First-principles data

formula; symmetry; case; theory; remark; result; measured
Mo₂RaTeO₉; P2₁, #4; -; HSE; -; calculated band gap 4.11 eV; -
Sn₂Mg₂As₃P; C2, #5; -; r²SCAN+rVV10; -; volume 26.7 Å³/atom; -
BaPd2Sb2; P4/nmm; (100) surface; r²SCAN; -; surface energy 0.66 J/m2; -
CeYRh₄ intermetallic; F4̄3m, #216; -; r²SCAN; -; volume 17.7 Å³/atom; -
Ca₂As₃ (calcium arsenide); P2/c, #13; -; r²SCAN; -; magnetic moment 0.00 μB/atom; -
bismuthinite (Bi₂S₃); Pnma, #62; (101) slab; r²SCAN+rVV10; -; surface energy 0.36 J/m2; -
Ca5Al9; R-3m; -; r²SCAN; -; "density 2.34 g/cm³; energy above competing phases 11 meV/atom; cohesive energy 3.39 eV/atom; states at Fermi level 0.45 per eV per atom"; -
SnTaS₂ (tin tantalum sulfide); P6₃/mmc, #194; -; r²SCAN+rVV10; -; formation energy -0.97 eV/atom; -
1T-ZrSe₂; P3̄m1, #164; -; vdW-DF3-opt2; -; formation energy -1.36 eV/atom; -
Cu₅O₁₀As₂; P1̄, #2; -; r²SCAN+U; -; magnetic moment 0.00 μB/atom; -
Fe₃Co₄Ga intermetallic; P4/mmm, #123; -; GGA-PBEsol; -; formation energy -0.11 eV/atom; -
TaGe (tantalum germanide); Pnma, #62; -; r²SCAN; -; "excess of the states just below the Fermi level over those just above -6.1 %; density of states on the side that has fewer 0.60 per eV per atom"; -
K2NaAlF6; Fm-3m; -; r²SCAN; -; bulk modulus 54 GPa; -
Li₂Ni₃F₈ (lithium nickel fluoride); C2/m, #12; -; r²SCAN+U; -; calculated band gap 4.83 eV; -
CrTeCl; P3m1; -; r²SCAN+rVV10; the magnetic order is undecided; magnetic moment 1.00 μB/atom; -
TiVN (titanium vanadium nitride); P4/nmm, #129; -; r²SCAN; -; volume 11.0 Å³/atom; -
andalusite-type Al₂GeO₅; -; -; r²SCAN; -; calculated band gap 4.52 eV; -
BaTa₂O₆ (barium tantalum oxide); Pbam, #55; start: r²SCAN; GW (G0W0 from r²SCAN); -; calculated band gap 4.88 eV; BaTa2O6 (orthorhombic): band gap 4.1 eV
Ni6AlSi; P4/mmm; -; r²SCAN+DMFT at 600 K with a fixed double counting; -; magnetic ions' share of the states at the poorer edge of the gap by DMFT, taken as 0 if there is no gap or a wide band sets it 0.00 %; -
POBr₃; Pnma, #62; -; G0W0 with spin-orbit coupling; -; calculated band gap 6.23 eV; -
BaMgF4; Cmcm; -; diffusion Monte Carlo on cohesion (with LDA's fixed nodes); -; cohesive energy by diffusion Monte Carlo 5.18 eV per atom; -
Ba₂SeO₅; I4mm, #107; -; diffusion Monte Carlo on cohesion (with LDA's fixed nodes, against r²SCAN); -; correction by diffusion Monte Carlo to the cohesive energy -0.09 eV per atom; -
rutile ZnF2; P42/mnm; -; r²SCAN; -; volume 11.5 Å³/atom; volume 11.55 Å³/atom (diffraction)
Lu₂Fe₃O₇ (lutetium iron oxide); P6₃/mmc, #194; (0001) slab; r²SCAN; -; work function 3.83 eV; -